- spinel cadmium indium selenide in Fd-3m: LDA volume per atom 25.9 A^3/atom
- Ga2AlAs2Sb in Imm2, -2.25% uniaxial strain along [100]: PET-OMAD-S (machine-learned potential) volume per atom 24.4 A^3/atom
- cubic SnTe (stannous telluride) in F-43m: PET-OMAD-S (machine-learned potential) volume per atom 44.3 A^3/atom [experimental value: SnTe (Fm-3m): volume = 31.55 Å³/atom (diffraction)]
- RhBi2 in P21/c: GGA-PBEsol volume per atom 24.2 A^3/atom [experimental value: volume = 24.14 Å³/atom (diffraction)]
- B2 CoFe in Pm-3m, -1% biaxial strain in the (001) plane: MACE-MPA-0 (machine-learned potential) volume per atom 11.6 A^3/atom [experimental value: unstrained CoFe (Pm-3m): volume = 11.66 Å³/atom (diffraction)]
- orthorhombic SrCaRu2O6 in Amm2: GGA-PBEsol volume per atom 11.3 A^3/atom
- cubic dimagnesium stannide: r²SCAN volume per atom 25.6 A^3/atom [experimental value: volume = 25.73 Å³/atom (diffraction)]
- tetragonal Cu2CN2 in I4/mmm, ε_biax = -0.75% in the (100) plane: r²SCAN volume per atom 12.1 A^3/atom
- trigonal SnSi3O8 in P3: SevenNet-l3i5 (machine-learned potential) volume per atom 18.0 A^3/atom
- orthorhombic ZrMoSi2 in Pmmm: GGA-PBE volume per atom 16.1 A^3/atom
- RhCo in R-3m, +0.8% uniaxial strain along [0001]: MACE-MPA-0 (machine-learned potential) volume per atom 13.0 A^3/atom
- V4CdO8 in C2/m: PBE+U volume per atom 13.2 A^3/atom
- LaScO3 in R-3c: PET-MAD-S 1.6 (machine-learned potential) volume per atom 13.2 A^3/atom [experimental value: LaScO3 (Pnma): volume = 13.31 Å³/atom (diffraction)]
- rock-salt titanium(IV) carbide in Fm-3m, uniaxial strain ∥ [001]: -1%: GFN1-xTB (tight binding) volume per atom 9.8 A^3/atom [experimental value: unstrained TiC (Fm-3m): volume = 10.13 Å³/atom (diffraction)]
- Ba3ZrSn2O9 in P4/mmm: vdW-DF-cx volume per atom 14.6 A^3/atom
- tetragonal NaCuF2 in P4/mmm: optB88-vdW volume per atom 12.3 A^3/atom
- orthorhombic NbRuIrCo in Pmmm: GGA-PBEsol volume per atom 13.5 A^3/atom
- monoclinic Ga3AlO6 in Cm, uniaxial strain ∥ [001]: +3%: GGA-PBEsol volume per atom 10.4 A^3/atom
- monoclinic AgSb2 in P21/c: PBE+D3(BJ) volume per atom 28.9 A^3/atom
- cubic CdZn3Se4 in P-43m, ε_biax = +0.8% in the (001) plane: Stillinger-Weber (force field) volume per atom 24.1 A^3/atom
- tetragonal Cu2ClF in P4/mmm: SevenNet-l3i5 (machine-learned potential) (remark: doubtful: it relaxed to a cell whose proportions differ from the given one's by over 8%) volume per atom 15.3 A^3/atom
- orthorhombic MgSiN2 in Pna21: r²SCAN volume per atom 10.6 A^3/atom
- TiSn3S7Se in P3m1: r2SCAN+rVV10 volume per atom 22.7 A^3/atom
- trigonal Ti2Pt3Se10 in P-3m1: PBE+D3(BJ) volume per atom 20.6 A^3/atom